First-principles data

Na2NiO2 [P-3m1] by PBE+U → maximum atom-resolved spin moment 1.625 Bohr magnetons
iridium zinc boride Ir₂ZnB₂ [No. 139], (001) in-plane biaxial strain of -1.2% by PET-OMAD-S+D3(BJ) (machine-learned potential) → volume 10.6 Å3/atom; vs experiment: unstrained Ir2ZnB2 (I4/mmm): volume 11.08 Å³/atom (diffraction)